Computed values

compound; space group; case; theory; remark; result; measured
Ti6VRh5(010) surface; Cmmm; 6.4 Å film; DFT (PBEsol); -; surface formation energy 2.08 J/m2; -
MgPd2Au5; Pbam; neutral Au-on-Pd antisite, 32-atom cell, from the pure elements; DFT (PBEsol); -; ΔE_f 0.34 eV; -
Al3BNP3(010) surface; Cm; 7.0 Å film; HSE06 hybrid DFT; -; "mean nearest-neighbor separation 1.934 Å; vertical distance between the film's topmost and bottommost nuclei 6.463 Å; smallest interatomic separation 1.434 Å"; -
Ti3TaRu4; P4/mmm; -; PET-MAD-S 1.6 (machine-learned potential); without LO-TO splitting; highest-frequency Γ mode without LO–TO splitting 329 cm^-1; -
KHBr2; P63/mmc; -; HSE06 hybrid DFT; -; "unit cell dimension a 5.178 Å; c 12.88 Å; ρ 2.220 g/cm3; mean nearest-neighbor separation 2.110 Å; smallest interatomic separation 1.695 Å"; -
AsSeCl; P6_3mc; two-dimensional structure, 2 layers; HSE06+D3(BJ); -; calculated minimum direct band gap 1.399 eV; -
Hf5NbN6; P-6m2; -; HSE06 hybrid DFT; -; average DOS within approximately ±0.4 eV of the Fermi level 0.208 states/eV per atom; -
Cd4O2SeS; I-4; -; MACE-MPA-0 (machine-learned potential); -; incompressibility 68 GPa; -
RbHS; Cmcm; neutral sulfur self-interstitial, 24-atom cell, from the pure elements; DFT (PBEsol); -; ΔE_f 0.31 eV; -
Ni6AgS8; R-3; -; r2SCAN+SOC; -; average DOS within approximately ±0.4 eV of the Fermi level 0.532 states/eV per atom; -
Ca3SiO; Imma; platinum-on-calcium substitution (11-fold site), 1 in 18; r2SCAN meta-GGA; -; "unit cell dimension a 6.645 Å; unit-cell parameter b 9.477 Å; c 6.634 Å; average nearest-neighbor distance at the 2-coordinate dopant site 2.428 Å; volume change per atom 0.681 %"; -
Cu4In3AlSe8; P1; lead-on-indium substitution (site 1 of 3), 1 in 6; TASK; -; "calculated maximum bandgap in the neighbourhood of the Fermi energy 0.971 eV; calculated energy separation between the highest filled and lowest empty states 0.000 eV"; CuIn0.75Al0.25Se2 (alloy, I-42d): band gap = 1.2 eV (film, optical transmission)
Zr2TiSnTe8; P2/m; As substituting for Te (next to 1 Sn, 1 Ti and 1 Zr), 1 in 16; r2SCAN+D3(BJ); -; average DOS within approximately ±0.4 eV of the Fermi level 0.423 states/eV per atom; -
BaSrMgIn(110) surface; F-43m; 8.8 Å film; DFT (PBEsol); -; calculated bandgap energy 0.00 eV; -
Ta2Ru5Co; P4/mmm; -; DFT (PBEsol); -; "C33 401.8 GPa; C44 188.9 GPa; Poisson's ratio (Voigt–Reuss–Hill average) 0.304"; -
CaOCl; -; two-dimensional structure; HISS; -; ionization energy 9.20 eV; -